When Cu2Ni2MnF10 [P4_2/mnm] is calculated with DFT-HSE06, the largest atomic moment is 4.17 μB, the magnetisation is 0.00 T and the lead of parallel spins over the best other order is -22 meV per magnetic atom. We ran DFT-r2SCAN on Li2MnF6 [I4_122] (remark: the magnetic order is undecided) and found that its largest atomic moment is 2.42 μB, its magnetisation is 0.15 T and its lead of parallel spins over the best other order is 0.0 meV per magnetic atom. When Na3Ni2CoO6 [C2/m] is calculated with r2SCAN+U (remark: the magnetic order is undecided), the largest atomic moment is 1.45 μB, the magnetisation is 0.00 T and the lead of parallel spins over the best other order is -14 meV per magnetic atom. We ran DFT-PBE on Ni2CoGa [I4/mmm] and found that its largest atomic moment is 1.41 μB, its magnetisation is 0.52 T, its size of the spin polarisation at Fermi level is 39 % and its lead of parallel spins over the best other order is 63 meV per magnetic atom. When ScMn2 [Cmcm] is calculated with DFT-r2SCAN, the largest atomic moment is 3.37 μB, the magnetisation is 0.01 T and the size of the spin polarisation at Fermi level is 25 %. When USbTe [P4/nmm] is calculated with r2SCAN+rVV10 (remark: the magnetic order is undecided), the largest atomic moment is 2.60 μB, the magnetisation is 0.37 T, the size of the spin polarisation at Fermi level is 76 % and the lead of parallel spins over the best other order is 2 meV per magnetic atom. Experiment gives USbTe (P4/nmm) an ordered moment of 1.93 μB (tetragonal P4/nmm, single crystal, for U, magnetization) and a saturation moment per atom of 0.6433 μB (2 K, vibrating-sample magnetometry). When TlNiCl3 [P6_3/mmc] is calculated with r2SCAN+rVV10, the largest atomic moment is 1.53 μB, the magnetisation is 0.00 T and the lead of parallel spins over the best other order is -122 meV per magnetic atom. We ran DFT-r2SCAN on PtRuO4 [Cmmm] and found that its largest atomic moment is 0.93 μB, its magnetisation is 0.00 T, its size of the spin polarisation at Fermi level is 0.0 % and its lead of parallel spins over the best other order is -83.9 meV per magnetic atom.